First-principles data

MnMoIr6 (P-6m2), 1:1 superlattice / DFT (LDA) (remark: doubtful: it includes the strain energy of another functional's geometry) / heat of formation -0.20 eV atom⁻¹
Nb5RuSi2 (P-4m2) / DFT-r2SCAN / heat of formation -0.51 eV atom⁻¹
Zr3GaC (Cmcm) / WC (remark: doubtful: it includes the strain energy of another functional's geometry) / heat of formation -0.76 eV atom⁻¹
Ag2AlGaS4 (P3m1), 1 + 1 superlattice / DFT-PBEsol / heat of formation -0.58 eV atom⁻¹
Cd3Zn3Se2Te4 (Pm) / DFT-PBEsol / heat of formation -0.43 eV atom⁻¹
ordered Mg0.25Cd0.25Zn0.25Hg0.25Se (Pm), 2:2 superlattice / OFR2 (remark: doubtful: it includes the strain energy of another functional's geometry) / heat of formation -0.72 eV atom⁻¹
WMoRuRh (P4/mmm), 4:4 superlattice / DFT (LDA) (remark: doubtful: it includes the strain energy of another functional's geometry) / heat of formation -0.06 eV atom⁻¹
ordered ZnS0.5Se0.25Te0.25 (P-4m2) / PET-OMat-S (machine-learned potential) / heat of formation -0.67 eV atom⁻¹
BaPdAgBiSb (Pma2), 2 + 2 superlattice / DFT-r2SCAN / heat of formation -0.69 eV atom⁻¹
MnCo (Cmcm) / DFT-PBEsol / heat of formation -0.01 eV atom⁻¹
ordered InAsTe0.5S0.5Se2 (P3m1), 2:2 superlattice / r2SCAN+rVV10 / heat of formation -0.33 eV atom⁻¹
AgAu6In (P-6m2) / DFT-r2SCAN / heat of formation -0.11 eV atom⁻¹
cubic calcium zirconium oxide (Pm-3m) / RPA@r2SCAN / heat of formation -3.38 eV atom⁻¹; vs experimental value: CaZrO3 (Pnma): formation enthalpy -1776 kJ/mol (powder, 298.15 K, hydrofluoric acid solution calorimetry)
ReWTe4 (P-3m1), 2 + 2 superlattice / r2SCAN+rVV10 / heat of formation 0.04 eV atom⁻¹
Pd2Pb2SeS (P21), 4 + 4 superlattice / DFT-r2SCAN / heat of formation -0.42 eV atom⁻¹
Ag2ScInS4 (P2221), 2:2 superlattice / DFT-HSE06 / heat of formation -0.91 eV atom⁻¹